DFT results

HfNb3N4 in P-6m2 | PET-MAD-S 1.6 (machine-learned potential) | elastic stiffness c44 169.5 GPa | ν (Hill average) 0.205 | longitudinal sound speed in the polycrystalline material 7.075 km/s | transverse elastic wave velocity in the polycrystal 4.310 km/s | elastic Debye temperature θD 639.7 K
In3W in Fm-3m | PW91 (remark: doubtful: the cell and its end members may not have kept one structure) | mixing energy relative to W and In in the Im-3m structure 894.3 meV atom⁻¹
cubic zinc cadmium telluride (ZnCd₃Te₄) in P-43m, no. 215 | PBE0 (remark: doubtful: it includes the strain energy of another functional's geometry) | E_mix (ref. CdTe and ZnTe, both F-43m) 6.637 meV atom⁻¹
tetragonal WMo₃ intermetallic in P4/mmm, no. 123 | GGA-PBE (remark: doubtful) | density of states within about 0.2 eV of the Fermi energy 0.520 states/eV per atom | average electron speed at the Fermi level 4.732 10⁵ m/s
rhombohedral Li₃Al₂ intermetallic in R-3m, no. 166, at the lattice parameters of Li₃In₂ | RPBE | calculated bandgap energy 0.0 eV
rock-salt YS in Fm-3m, no. 225, (001)-plane biaxial strain: +1.6% | rev-vdW-DF2 | average volume per atom 21 Å3/atom [expt.: unstrained YS (Fm-3m): volume = 20.65 Å³/atom (diffraction)]
NbZrTi2N4 in P4/mmm, on the lattice of HfZrTi2N4 | r²SCAN | mean nearest-neighbour distance 2.165 Å | mean distance d_avg of the 6 nearest atoms from the Nb site 2.202 Å
half-Heusler HfPtGe, +0.8% axial strain in the [001] direction | GGA-PBE | calculated direct band gap 1.295 eV